Computed values

According to LDA, a Mg atom occupying a Ga lattice site (MgGa) in GaBP$_{2}$ in R3m (1 of 7 replaced) has a lattice constant a of 3.457 Å, a c of 17.81 Å, a mean dopant-site bond length (CN = 4) of 2.347 Å and a relative change in volume per atom of 0.143 %.

According to GGA-PBE, RbAu$_{3}$Se$_{2}$ in P$\bar{3}$m1 has a lattice constant a of 6.284 Å and a c of 5.634 Å. In experiments on it, a = 6.112, c = 5.224 Å (diffraction).

At the PBE+D3(BJ) level, a Pb atom occupying a Bi lattice site (Pb$_{Bi}$) in BiVS$_{4}$ in P$\bar{6}$m2 (1 of 4 replaced) shows a lattice constant a of 3.463 Å, a c of 11.13 Å, a mean dopant-site bond length (CN = 6) of 2.692 Å and a relative change in volume per atom of -4.187 %.

At the GGA-PBEsol level, Pd$_{2}$GeSi in Pmn2$_{1}$ shows a lattice constant a of 3.435 Å, a cell parameter along the b axis of 5.730 Å, a c of 6.170 Å, a volumetric mass density of 8.576 g/cm3, a mean nearest-neighbour distance of 2.465 Å and a closest atom–atom distance of 2.425 Å.

According to r²SCAN, LiTi$_{2}$O$_{4}$ in I4$_{1}$/amd has a lattice constant a of 5.928 Å and a c of 8.383 Å.

According to GGA-PBEsol, a N atom occupying an O lattice site (NO) in alpha-quartz GeO$_{2}$ (x_N = 5.56%) has a lattice constant a of 5.006 Å, a c of 5.710 Å, a mean dopant-site bond length (CN = 2) of 1.851 Å and a relative change in volume per atom of 0.076 %.

At the r²SCAN level, a N atom occupying an O lattice site (NO) (next to 2 Al and 2 Hf) in Al$_{4}$HfTiO$_{10}$ in Amm2 (x_N = 10%) shows a lattice constant a of 9.901 Å, a cell parameter along the b axis of 3.680 Å, a c of 9.320 Å, a mean dopant-site bond length (CN = 4) of 2.093 Å and a relative change in volume per atom of 0.510 %.

At the r²SCAN level, SnSi$_{5}$Ge$_{6}$ in Pm shows a lattice constant a of 6.914 Å, a cell parameter along the b axis of 3.984 Å and a c of 9.761 Å.

According to GGA-PBE, S substituting for N (site 4 of 4) in GeSi2N4 in R3m (1 in 16) has a lattice constant a of 5.725 Å, a c of 14.05 Å, a mean dopant-site bond length (CN = 4) of 2.234 Å and a relative change in volume per atom of 5.300 %.

According to GGA-PBEsol, a Sb atom occupying an Ir lattice site (SbIr) in rutile IrO$_{2}$ (1 of 8 replaced) has a lattice constant a of 4.518 Å, a c of 3.172 Å, a mean dopant-site bond length (CN = 6) of 2.007 Å and a relative change in volume per atom of 1.716 %.

According to PBE+D3(BJ), a Br atom occupying a Se lattice site (BrSe) in Ga$_{2}$SeS in P$\bar{6}$m2 (1 of 8 replaced) has a lattice constant a of 3.712 Å, a c of 15.61 Å, a mean dopant-site bond length (CN = 3) of 2.683 Å and a relative change in volume per atom of 0.749 %.

At the GGA-PBE level, HfSn3C4 in P-43m shows a lattice constant a of 5.081 Å.

According to GGA-PBEsol, a Sn atom occupying an In lattice site (SnIn) (site 4 of 5) in In$_{5}$AlN$_{6}$ in Cm (1 of 15 replaced) has a lattice constant a of 12.78 Å, a cell parameter along the b axis of 3.458 Å, a c of 8.228 Å, a mean dopant-site bond length (CN = 4) of 2.102 Å and a relative change in volume per atom of 0.442 %.

According to GGA-PBEsol, Sc3RuIr2P3 in Amm2 has a lattice constant a of 3.790 Å, a cell parameter along the b axis of 11.00 Å and a c of 6.352 Å.

According to GGA-PBEsol, Sb substituting for Si in Pt2GeSi in Pmc21 (under +1% of biaxial strain in the (001) plane (on the ordered crystal's own axes), 12.5% Sb) has a lattice constant a of 3.688 Å, a cell parameter along the b axis of 6.091 Å, a c of 5.700 Å, a mean dopant-site bond length (CN = 8) of 2.801 Å and a relative change in volume per atom of 1.623 %.

At the GGA-PBE level, TlInP2 in Cm (under -2% of biaxial strain in the (11-20) plane ({110} on the underlying cubic axes)) shows a lattice constant a of 7.245 Å, a cell parameter along the b axis of 4.330 Å and a c of 7.243 Å.